PbSi2 [I4/mmm], on the lattice of SnSi2 / DFT (PBEsol) / density of states within about 0.2 eV of the Fermi level: 0.451 states/eV per atom
Cu3AgAs4S4 [Pm, No. 6], -1% biaxial strain in the (001) plane / DFT (PBEsol) / volume: 19.6 Å³ per atom
yttrium scandium indium nitride (YScInN3) [P3m1, No. 156], +2.4% shear strain between [11-20] and [0001] / AM05 (remark: doubtful) / hole mass (harmonic mean over directions): 0.512 m_e
lead mercury selenide (PbHgSe2) [R-3m, No. 166] / SevenNet-l3i5 (machine-learned potential) / volume: 27.0 Å³ per atom
PtAgCu4 [Pm] / MACE-MPA-0 (machine-learned potential) / volume: 13.7 Å³ per atom
ordered Ge0.5Si0.5C [P-6m2, No. 187], -0.5% uniaxial strain along [0001] / PBE+D3(BJ) / lattice constant a: 3.161 Å / lattice constant c: 6.655 Å / density: 3.597 g/cm³ / mean distance to the nearest neighbour: 1.825 Å / shortest distance from Si to its first shell of neighbours: 1.825 Å / longest distance from Si to its first shell of neighbours: 1.825 Å
CaBaNI [Pmm2, No. 25] / LAK / density of states within about 0.2 eV of the Fermi level: 0.062 states/eV per atom
mercury lead oxide (HgPbO3) [R32, No. 155], +1% biaxial strain in the (0001) plane / PET-OMAD-S (machine-learned potential) / energy relative to the unstrained cell: 1.951 meV/atom / mean in-plane stress, positive in tension: 2.193 GPa
copper mercury hafnium sulfide (Cu2HgHfS4) [I-42m, No. 121] / DFT (PBEsol) / density: 6.395 g/cm³ / mean distance to the nearest neighbour: 2.333 Å / lattice constant a: 5.507 Å / lattice constant c: 10.86 Å / mean distance from the Hf site to its 4 nearest neighbours: 2.400 Å
hafnium niobium tantalum silicide (HfNb2TaSi4) [Pmm2, No. 25] / DFT (PBE) / density of states within about 0.2 eV of the Fermi level: 0.455 states/eV per atom
FeLiOF2 [C2/c, No. 15] / DFT (r2SCAN) / theoretical gap between filled and empty bands at the mesh's k-points, which can be wider than the band gap (0 if under 0.1 eV): 1.59 eV
DyMn2CoSi2 [Cmmm] / DFT (PBE) / volume: 14.6 Å³ per atom
ordered ScGa0.5Al0.5O3 [Cm, No. 8] / SevenNet-0+D3(BJ) (machine-learned potential) / lowest optical phonon at the zone centre (negative if imaginary): 75.00 cm⁻¹
gallium aluminum phosphide (Ga5AlP6) [P3m1, No. 156], +1% biaxial strain in the (0001) plane / DFT (PBE) / strain normal to the (0001) plane: -0.354 %
nickelous oxide (NiO) [R-3m, No. 166], -2.4% biaxial strain in the (11-20) plane / MACE-MPA-0 (machine-learned potential) / energy relative to the unstrained cell: 13.31 meV/atom / mean in-plane stress, positive in tension: -9.308 GPa
tin tungsten oxide (SnWO5) [Pm, No. 6], +1.5% biaxial strain in the (010) plane / PET-OMat-S (machine-learned potential) / volume: 14.6 Å³ per atom
WTi3 [R-3m] / r2SCAN+rVV10 / density of states within about 0.2 eV of the Fermi level: 1.704 states/eV per atom / mean Fermi velocity: 2.784 10⁵ m/s
ordered SrZr0.5Hf0.5O3 [I4/m, No. 87], -3% biaxial strain in the (110) plane / PET-OMat-S (machine-learned potential) / energy relative to the unstrained cell: 30.18 meV/atom / mean in-plane stress, positive in tension: -12.05 GPa
ordered Ge0.125Si0.875 [Amm2, No. 38], +0.5% biaxial strain in the (100) plane / rSCAN / mean electron effective mass: 0.33 electron masses
magnesium tantalum silicide (MgTa11Si8) [P4/m, No. 83] / DFT (PBE) / theoretical band gap: 0.00 eV
SbFeNi2O6 [R3, No. 146], +2% biaxial strain in the (0001) plane / DFT (PBE) (remark: doubtful) / density of states within about 0.2 eV of the Fermi level: 0.229 states/eV per atom / spin polarisation near the Fermi level: -99.51 % / energy relative to the unstrained cell: 7.593 meV/atom
SbB2N3 [P63/mcm] / rev-vdW-DF2 / theoretical band gap: 0.38 eV
hafnium zirconium aluminum nitride (HfZr2Al2N5) [R-3m, No. 166] / PET-MAD-S 1.6 (machine-learned potential) / shear modulus (Hill average): 136.1 GPa / Young's modulus (Hill average): 338.7 GPa / elastic constant C11: 395.2 GPa / elastic constant C12: 136.8 GPa / elastic constant C13: 108.8 GPa / elastic constant C33: 491.1 GPa
hafnium zirconium titanium oxide (HfZrTiO6) [Imm2, No. 44] / MACE-MPA-0 (machine-learned potential) (remark: without LO-TO splitting) / highest zone-center phonon frequency: 644 cm⁻¹
cadmium thioindate (CdIn2S4) [Fd-3m, No. 227] / hybrid DFT (HSE06) / theoretical band gap: 2.40 eV [observed: band gap = 2.35 eV (single crystal, room-temperature optical absorption)]
rock-salt magnesium telluride / HSE06@PBE / theoretical band gap: 1.10 eV [observed: MgTe (F-43m): band gap = 3.6 eV]
Sb2TiAlO6 [I4/m, No. 87], at 12 GPa / PET-OMat-S (machine-learned potential) / volume: 10.7 Å³ per atom
In2SeS, sheet / PBE+D3(BJ) (remark: doubtful) / electron affinity: 4.54 eV
InScN2 [P3m1] / DFT (LDA) (remark: doubtful) / hole mass (harmonic mean over directions): 0.643 m_e
LiScS2 [R-3m], -2% biaxial strain in the (0001) plane / DFT (PBEsol) / static dielectric constant: 18.6
PbSi5C3Ge3 [Pm, No. 6] / DFT (PBE) / density of states within about 0.4 eV of the Fermi level: 0.171 states/eV per atom
HfSn2GeN4 [Cm, No. 8] / DFT (PBE) / shortest distance from Sn to its first shell of neighbours: 2.234 Å / longest distance from Sn to its first shell of neighbours: 2.303 Å